Computed values

PBE predicts that C1 Ga4 (P-43m) has a density of electronic states g(E) within roughly 0.2 eV on either side of the Fermi level of 0.324 states/eV per atom.
r²SCAN predicts that As1 Br1 Ni2 (P-6m2) (at 10 GPa) (remark: doubtful: it relaxed to a cell whose proportions differ from the given one's by over 8%) has a density of electronic states g(E) within roughly 0.2 eV on either side of the Fermi level of 0.678 states/eV per atom and an average Fermi velocity of 3.401 10⁵ m/s.
r2SCAN+rVV10 predicts that Al2 Ni1 Ru1 (Pmn2_1) has a density of electronic states g(E) within roughly 0.2 eV on either side of the Fermi level of 0.503 states/eV per atom.
r²SCAN gives Mo1 Si1 Y1 (P4/nmm) a density of electronic states g(E) within roughly 0.2 eV on either side of the Fermi level of 0.756 states/eV per atom.
PBEsol predicts that a free-standing 2D crystal of Hf1 Nb1 S4 (biaxial strain ε∥ = -2%) has a density of electronic states g(E) within roughly 0.2 eV on either side of the Fermi level of 0.338 states/eV per atom.
SCAN predicts that Al1 Ni1 (C2/m) has a density of electronic states g(E) within roughly 0.2 eV on either side of the Fermi level of 0.493 states/eV per atom.
PBEsol gives rhombohedral BiFeO3 (R3c) (-4.5% biaxial strain in the (0001) plane) (remark: not the ground state) a density of electronic states g(E) within roughly 0.2 eV on either side of the Fermi level of 0.556 states/eV per atom, a spin polarization around the Fermi energy of -61.90 % and a maximum spin magnetic moment on a single atom of 2.829 μ_B. When unstrained BiFeO3 (R3c) is measured, the ordered moment is 3.75 μB (for Fe).
PBE gives WC-type NbN a density of electronic states g(E) within roughly 0.2 eV on either side of the Fermi level of 0.113 states/eV per atom, an isotropic shear modulus μ (Hill approximation) of 213.9 GPa, a Hill-averaged Young's modulus of 523.1 GPa, a C11 of 567.6 GPa, a C12 of 205.4 GPa and a C13 of 132.3 GPa. When NbN (hexagonal epsilon-NbN, P63/mmc) is measured, the shear modulus is 200.5 GPa (ceramic, 300 K, ultrasonic interferometry). When NbN (ε, hexagonal, P63/mmc) is measured, the Young's modulus is 480 GPa.